Computed values

When HfSi2 (Fm-3m) is calculated with optB88-vdW (remark: doubtful: it includes the strain energy of another functional's geometry), the relative total energy (Cmcm phase taken as zero) is 748.0 meV per atom.

When rhombohedral Sb2Se3 (R-3m) is calculated with DFT (LDA), the theoretical band gap is 0.00 eV. Experimentally, Sb2Se3 (Pnma) has a band gap of 1.15 eV.

When HfNb2Mo3N6 (P3m1) is calculated with DFT-PBEsol, the average DOS within approximately ±0.4 eV of the Fermi level is 0.375 states/eV per atom.

We ran GW (G0W0@PBE) on O₅Ta₂ (#65) (+2% uniaxial deformation along [010]) and found that its theoretical min. direct gap is 4.106 eV. In experiments on unstrained O5Ta2 (Amm2), the band gap is 4.0 eV (powder, diffuse reflectance).

When Ag3IBr2 (P-3m1) is calculated with GFN1-xTB (tight binding) (remark: without LO-TO splitting), the highest phonon wavenumber at q = 0 (without LO–TO splitting) is 136 1/cm.

When InTe (#194) is calculated with DFT-PBE, the density is 6.468 g/cm^3, the mean NN distance is 3.150 Å, the lattice parameter along the a axis is 4.328 Å, the lattice constant c is 7.672 Å and the closest interatomic contact involving indium is 3.150 Å. In experiments on InTe (tetragonal, I4/mcm), the density is 6.29 g/cm³.

We ran DFT-r2SCAN on a freestanding sheet of ReS₄V (ε_xx = +4.5%, other strain components zero, x ∥ shortest lattice vector) and found that its IP is 5.71 eV.

When CoCu3Al3 (R3m) (-1.2% biaxial strain in the (0001) plane) is calculated with EAM (force field) (remark: doubtful: it relaxed to a cell whose proportions differ from the given one's by over 8%), the ΔE vs. the undeformed cell is 1.986 meV per atom and the average in-plane stress (σ_xx + σ_yy)/2 (tensile > 0) is -1.929 GPa.

We ran PBE+D3(BJ) on WMoO4 (P-6m2) and found that its E_form is -1.89 eV/atom.

When GaInO₄Zn (#160) is calculated with PET-OMat-S+D3(BJ) (machine-learned potential), the volume is 12.0 Å³ per atom.

We ran HSE06@PBE on HfO₈Si₃ (#42) and found that its theoretical min. direct gap is 6.549 eV.

When tetragonal MoO₂ is calculated with DFT-PBE, the density of states at the Fermi energy is 0.235 states/eV per atom, the spin polarization near the Fermi level is 85.18 %, the modulus of rigidity (Hill average) is 94.19 GPa, the polycrystalline Young's modulus (Hill) is 249.0 GPa, the second-order elastic constant C11 is 276.3 GPa and the second-order elastic constant C12 is 207.0 GPa.

We ran MACE-MPA-0+D3(BJ) (machine-learned potential) on alpha-BeCl₂ (-2% isotropic strain within the (100) plane) and found that its ΔE vs. the undeformed cell is 2.829 meV per atom and its average in-plane stress (σ_xx + σ_yy)/2 (tensile > 0) is -1.045 GPa.

We ran DFT (LDA) on MoS₂Se₂Ta (#187) (-3% isotropic strain within the (0001) plane) (remark: doubtful: the average over energy may be far from the value at the Fermi level itself, and can even change the other way) and found that its average DOS within approximately ±0.2 eV of the Fermi level is 0.617 states/eV per atom.

When AgNa₃S₂ (#72) (+1% biaxial strain in (001), no Poisson relaxation) is calculated with DFT-PBEsol, the lowest optical phonon frequency at Γ (imaginary shown as negative) is 22.68 1/cm, the average electronic part of the relative permittivity is 4.159 and the n_avg (long-wavelength limit, mean over directions) is 2.039.

We ran DFT-PBEsol on cuprite (Cu₂O) (+1.2% isotropic strain within the (001) plane) (remark: without LO-TO splitting) and found that its highest phonon wavenumber at q = 0 (without LO–TO splitting) is 663 1/cm. Experimentally, unstrained Cu2O (cuprite, Pn-3m) has a highest zone-centre phonon of 605 cm⁻¹ (single crystal, infrared reflectance with Kramers-Kronig transformation).

When Li8ZrO6 (R-3) is calculated with DFT-PBEsol, the volume is 8.8 Å³ per atom.

When RhCu3 (Cmme) (on the lattice of CoCu3) is calculated with WC, the theoretical band gap is 0.00 eV.

When O₂Si (#179) (+1.5% uniaxial deformation along [0001]) is calculated with DFT-PBEsol, the volume is 18.3 Å³ per atom. Experiment gives unstrained O2Si (P3221) a volume of 12.54 Å³/atom (diffraction).

We ran DFT-PBEsol on LiNaO₄Ti₂ (#12) (+1% isotropic strain within the (001) plane) and found that its longest O–neighbour distance in the first coordination sphere is 2.286 Å and its lattice strain Δd/d_0 of the (001) planes is -0.444 %.

We ran DFT (LDA) on a freestanding sheet of BiS₃Sb (+2.4% equibiaxial in-plane strain) and found that its theoretical band gap is 0.53 eV.

When ZnGeSn2N4 (I-4) (-2.4% biaxial strain in the (001) plane) is calculated with DFT-PBEsol, the volume is 13.8 Å³ per atom.

We ran DFT-r2SCAN on NiPd (#12) and found that its magnetization M is 0.56 μB/atom.

We ran GFN1-xTB (tight binding) on anatase O₂Ti (optimized from the anatase prototype) and found that its theoretical band gap is 1.72 eV. When O2Ti (I41/amd) is measured, the band gap is 3.2 eV (anatase, bulk value).

We ran MACE-MPA-0 (machine-learned potential) on Ag₄O₄PbSr (#5) and found that its E_form is -0.95 eV/atom.

We ran DFT-PBEsol on B1 HfN and found that its volume is 11.4 Å³ per atom. In experiments on it, the volume is 11.53 Å³/atom (diffraction).

When Al₃La₂O₉Y (#65) (under 6 GPa pressure) is calculated with DFT-PBEsol, the volume is 10.2 Å³ per atom.

When Pb2HfTiO6 (P4mm) (+1.6% biaxial strain in the (110) plane) is calculated with DFT-PBE, the theoretical min. direct gap is 2.757 eV.

When MgSe₂Zn (#123) is calculated with DFT-PBEsol, the lowest optical phonon frequency at Γ (imaginary shown as negative) is 57.29 1/cm.

We ran PET-OMat-S+D3(BJ) (machine-learned potential) on As₃Ga₄P (#215) and found that its lowest optical phonon frequency at Γ (imaginary shown as negative) is 67.41 1/cm.

When Au₂Cu₂O₅ (#164) is calculated with PBE+D3(BJ), the average DOS within approximately ±0.2 eV of the Fermi level is 0.758 states/eV per atom.

We ran DFT-PBE on BiLaNa₂Sb (#129) (remark: doubtful) and found that its average DOS within approximately ±0.2 eV of the Fermi level is 0.172 states/eV per atom.